DFT results

compound & space group & system & experiment & method & remark & result \\
\hline
FeCu3C6N6 & P-31m & -1.5% biaxial strain in the (11-20) plane & - & vdW-DF2 & - & density of states within about 0.4 eV of the Fermi level 0.491 states/eV per atom; spin polarisation near the Fermi level -34.01 %; largest spin moment on one atom 0.546 μB \\
orthorhombic K4Au2PBi & Amm2, No. 38 & uniaxial strain ε = -1% along [100] & - & GGA-PBEsol & - & energy relative to the unstrained cell 0.109 meV/atom; uniaxial stress, positive in tension -0.099 GPa \\
orthorhombic Co2NiSiO4 & Fmm2, No. 42 & - & - & r²SCAN & - & largest spin moment on one atom 2.380 μB \\
Pd7Ni & Fm-3m & spins ferromagnetic & - & r²SCAN & doubtful & formation energy 0.03 eV per atom \\
tetragonal TaRu8 & I4/mmm, No. 139 & uniaxial strain ε = -0.5% along [001] & - & GGA-PBEsol & - & calculated band gap 0.00 eV \\
monoclinic Nb2Te9 & C2/c, No. 15 & - & - & SCAN+rVV10 & - & calculated band gap 0.52 eV \\
orthorhombic Ru2CoNiSi4 & Cmmm, No. 65 & biaxial ε∥ = +1.5%, (010) plane & - & r²SCAN & - & energy relative to the unstrained cell 3.795 meV/atom; mean in-plane stress, positive in tension 3.531 GPa \\
cubic Na3TeF & Pm-3m, No. 221 & - & - & r²SCAN & - & hole mass (harmonic mean over directions) 0.828 m_e \\
P4S9 & P21/c & +1% uniaxial strain along [100] & unstrained P4S9 (P21/c): volume = 25.03 Å³/atom (diffraction) & rVV10 & - & volume 24.9 Å³ per atom \\
Ca2MoO5 & C2 & - & - & HSE06+BSE & - & binding energy of the lowest direct exciton 1.944 eV; energy of the lowest bright exciton 3.076 eV; refractive index at 589 nm with excitons 1.990 \\
rhombohedral Gd6UO12 & R-3, No. 148 & - & - & GGA-PBEsol & - & volume 14.4 Å³ per atom \\
tetragonal CrPt5 & P4/mmm, No. 123 & - & - & MACE-MPA-0 (machine-learned potential) & - & volume 15.1 Å³ per atom \\